Simulation summary

Within PBE0, AlGaO3 (R32, #155) (using the InAlO3 cell parameters) is found to have a computed band gap of 4.53 eV. Measurements on AlGaO3 (alloy, R-3c) find a band gap of 6.45 eV (film, XPS energy-loss onset).
NaLaZr2O6 (P4/mmm) (at 9 GPa) was studied in PW91, where its computed band gap equals 3.32 eV.
aluminum orthotantalate (AlTaO4) (C2/m, #12) was studied in LDA, where its computed band gap equals 3.95 eV.
Ga4CaO7 (C2/c, #15) (biaxial ε∥ = +2%, (001) plane) was studied in HSE06@PBE, where its computed band gap equals 4.02 eV.
Within HSE06@PBE, lutetium orthotantalate (LuTaO4) (P-4m2, #115) (under 10 GPa pressure) is found to have a computed band gap of 4.47 eV.
Within r²SCANh, Pb2HfTiO6 (R3m) is found to have a computed band gap of 3.85 eV.
Within GGA-PBEsol, titanium monoaluminide (TiAl) (P4/nmm, #129) (under uniaxial strain of +3% in the [110] direction) is found to have a computed band gap of 0.00 eV. In the lab, unstrained TiAl (phase not stated) shows a band gap of 0 eV (metallic, no gap).
Within GW (G0W0 from PBE), rock-salt silver monochloride (Fm-3m, #225) is found to have a computed band gap of 2.23 eV. Measurements on AgCl (Fm-3m) find a band gap of 3.3 eV (face-centred cubic).